We ran rSCAN on TiNiGe in F-43m (on the lattice of TiNiSn) and found that its largest spin moment on one atom is 0.000 μB. When cubic Ba$_2$RuTlO$_6$ in Fm$\bar{3}$m is calculated with HSE06 (remark: not the ground state), the largest spin moment on one atom is 1.844 μB. When RuAuBi2O6 in R3 is calculated with r2SCAN, the largest spin moment on one atom is 1.610 μB. When monoclinic MnV$_2$S$_6$ in C2/m is calculated with HSE06+D3(BJ) (remark: doubtful), the largest spin moment on one atom is 3.109 μB. When Ca2ZrMnO6 in Fm-3m is calculated with HSE06 (remark: not the ground state), the largest spin moment on one atom is 2.669 μB. When Cs2RuBr6 in Fm-3m is calculated with vdW-DF2, the largest spin moment on one atom is 1.435 μB. We ran HISS on rhombohedral RbCrSe$_2$ in R3m and found that its largest spin moment on one atom is 3.254 μB. We ran EV93 on rhombohedral NiZrF$_6$ in R$\bar{3}$m (on the lattice of PdZrF6) and found that its largest spin moment on one atom is 1.780 μB. When cubic Tl$_2$VF$_6$ in Fm$\bar{3}$m is calculated with sX-LDA, the largest spin moment on one atom is 1.079 μB. Measurements on CaCoOS (P63mc) find an ordered moment of 2.72 μB (for Co, 8 K, neutron powder diffraction). When CaCoOS in Cmc21 is calculated with r2SCAN, the largest spin moment on one atom is 2.253 μB. When tetragonal MnZnSe$_2$ in P$\bar{4}$m2 is calculated with r2SCAN, the largest spin moment on one atom is 4.110 μB. When cubic Rb$_2$NbMnF$_6$ in Fm$\bar{3}$m is calculated with HSE06, the largest spin moment on one atom is 4.454 μB. When orthorhombic VSn$_3$O$_8$ in Immm is calculated with HSEsol, the largest spin moment on one atom is 0.879 μB. When TiAgF6 in P-1 (+0.5% biaxial strain in the (001) plane) is calculated with HISS, the largest spin moment on one atom is 0.766 μB, the energy relative to the unstrained cell is 0.056 meV/atom and the mean in-plane stress, positive in tension is 0.065 GPa. We ran DD-r²SCANH on rhombohedral CrSbF$_6$ in R$\bar{3}$ (+1.5% shear strain between [1-100] and [0001]) and found that its largest spin moment on one atom is 2.615 μB. We ran SCAN+rVV10 on fluorite-type CrO$_2$ in Fm$\bar{3}$m and found that its largest spin moment on one atom is 2.232 μB. We ran HSE06 on rhombohedral GdKO$_2$ in R$\bar{3}$m and found that its largest spin moment on one atom is 6.941 μB. When cubic SrPbFeNbO$_6$ in F$\bar{4}$3m is calculated with OFR2 (remark: not the ground state), the largest spin moment on one atom is 4.002 μB. When tetragonal SrCuF$_4$ in I4/mcm is calculated with SCAN, the largest spin moment on one atom is 0.796 μB. When cubic Mn$_2$RuSn in F$\bar{4}$3m is calculated with PBEsol, the largest spin moment on one atom is 2.948 μB. We ran WC on trigonal CaInVF$_6$ in P312 and found that its largest spin moment on one atom is 1.807 μB. When rhombohedral ZnMoF$_6$ in R$\bar{3}$ is calculated with PBEsol, the largest spin moment on one atom is 1.240 μB. We ran r2SCAN on rhombohedral CoNbO$_3$ in R$\bar{3}$ (remark: not the ground state) and found that its largest spin moment on one atom is 2.127 μB. When cubic Ba$_2$RuAlO$_6$ in Fm$\bar{3}$m (+4.5% shear strain between [110] and [001]) is calculated with r²SCAN+SOC (remark: not the ground state), the largest spin moment on one atom is 1.900 μB and the largest orbital moment on one atom, in size is 0.022 μB. We ran HSE06 on monoclinic CuSc$_2$CrO$_6$ in C2/m and found that its largest spin moment on one atom is 1.799 μB. We ran OFR2 on orthorhombic Cu$_2$FeSiSe$_4$ in Fmm2 and found that its largest spin moment on one atom is 3.123 μB. We ran PBEsol on NaMoTl2F6 in Fm-3m (+2% biaxial strain in the (111) plane, other dimensions held) and found that its largest spin moment on one atom is 1.893 μB, its energy relative to the unstrained cell is 3.731 meV/atom and its mean in-plane stress, positive in tension is 1.782 GPa. We ran LDA on NiGeO3 in R3c (remark: not the ground state) and found that its largest spin moment on one atom is 1.503 μB. We ran optB86b-vdW on monoclinic Cu$_2$MnSiS$_3$Te in Cm (remark: not the ground state) and found that its largest spin moment on one atom is 4.136 μB. When orthorhombic Cu$_2$SnSiO$_6$ in Pmm2 (+1.5% shear strain between [100] and [010]) is calculated with r2SCAN (remark: not the ground state; doubtful: it relaxed to a cell whose proportions differ from the given one's by over 8%), the largest spin moment on one atom is 0.705 μB, the energy relative to the unstrained cell is 0.184 meV/atom and the shear stress is 0.324 GPa. We ran r²SCANh on triclinic InFeBr$_6$ in P$\bar{1}$ and found that its largest spin moment on one atom is 3.966 μB. When rhombohedral PdNiF$_6$ in R$\bar{3}$ is calculated with r²SCANh, the largest spin moment on one atom is 1.781 μB.